DFT results

formula & space group & method & volume [Å³ per atom] & observed \\
\hline
intermetallic CaMg$_{6}$Gd & P$\bar{6}$m2 & mBEEF & 25.8 & - \\
cadmium cobalt fluoride (CdCo$_{2}$F$_{6}$) & P$\bar{3}$1m & MACE-MPA-0 (machine-learned potential) & 13.5 & - \\
intermetallic Pd$_{4}$Ag$_{3}$ & Immm & r2SCAN & 15.8 & - \\
scandium silver hafnium selenide (ScAgHfSe$_{4}$) & Imma & SG4 & 24.2 & - \\
ordered Hg$_{0.5}$Zn$_{0.5}$Se & Pmn2$_{1}$ & PBEsol+D3(BJ) & 25.4 & - \\
chalcopyrite CdSnSb$_{2}$ & - & r2SCAN & 35.0 & - \\
Br2 Cl4 Te1 Tl2 & I4/m & r2SCAN & 30.7 & - \\
intermetallic Y$_{3}$Au$_{4}$Ga$_{2}$ & C2/m & PBEsol & 20.4 & - \\
Au1 Ba4 P1 S1 Te1 & Pm & PBEsol & 36.1 & - \\
intermetallic ZrBi & P4/nmm & PET-OMAD-S (machine-learned potential) & 24.4 & ZrBi (Cmcm): volume = 24.80 Å³/atom (293 K, diffraction) \\
sodium iridium sulfide (NaIrS$_{2}$) & P$\bar{3}$m1 & r2SCAN & 17.9 & - \\
intermetallic SrCaNi$_{3}$ & P3m1 & PBEsol & 22.9 & - \\
titanium iridium germanide (TiIrGe) & Pnma & SevenNet-l3i5 (machine-learned potential) & 15.6 & - \\
Al8 As7 B2 P2 Sb1 & Pm & r2SCAN & 21.2 & - \\
intermetallic Rh$_{3}$CuGa$_{4}$ & P4/mmm & MACE-MPA-0 (machine-learned potential) & 14.0 & - \\
cesium sodium iron hydride (Cs$_{2}$NaFeH$_{6}$) & P$\bar{3}$m1 & PET-OMat-S (machine-learned potential) & 19.2 & - \\
intermetallic MgNi$_{2}$Al & P4/mmm & PBEsol & 12.7 & - \\
LiCa4Sc3 & Cmmm & HSE06 & 32.6 & - \\
C2 Ca1 N2 S2 & C2/c & r2SCAN & 17.3 & volume = 17.37 Å³/atom (diffraction) \\
intermetallic MnAu$_{2}$Ag$_{6}$ & P$\bar{1}$ & MACE-MPA-0 (machine-learned potential) & 17.7 & - \\
LaPt4Pd & P6/mmm & r²SCAN-L & 19.0 & - \\
Rb5CuO2Te & P4/mmm & r2SCAN & 32.9 & - \\
intermetallic TaMn$_{3}$Cr$_{2}$ & Cmmm & PET-OMat-S (machine-learned potential) & 12.3 & - \\
NbCr6Ge6 & P6/mmm & MACE-MPA-0 (machine-learned potential) & 14.0 & - \\